crystal  space group  system  method  result  lab value
BaSrSiS4  P21/c  -  r2SCAN  theoretical band gap 3.51 eV  -
CaFeGe₂Mn  I4̄m2  -  r2SCAN  volume 18.0 Å³/atom  -
alpha-MgPd3  I4/mmm  -  r2SCAN  volume 15.2 Å³/atom  -
Mg₂Ni₈PdPr  R3̄m  -  r2SCAN  shear modulus 60 GPa; Young's modulus 156 GPa  -
cristobalite-type AsBO₄  -  -  HSE06  theoretical least direct gap 7.28 eV  -
ScCd3  P63/mmc  -  r2SCAN  formation energy -0.24 eV/atom  -
Ni₂₁P₆Pb₂  Fm3̄m  spin polarization neglected  r2SCAN  formation energy -0.35 eV/atom  -
HfP₂S₆  Fdd2  -  HSE06  theoretical least direct gap 3.38 eV; theoretical band gap with spin-orbit coupling 3.30 eV  -
CaInRh(101)  Pnma  -  r2SCAN+rVV10  work function 3.08 eV  -
Ba3ZnSb2O9  P63/mmc  -  r2SCAN  volume 14.4 Å³/atom  volume = 14.29 Å³/atom (diffraction)
CaP₁₈Sb₁₈Sc₃₅  P3m1  -  r2SCAN  net magnetic moment 0.00 μB/atom  -
Be₄MoNb  P3̄m1  -  r2SCAN  net magnetic moment 0.00 μB/atom  -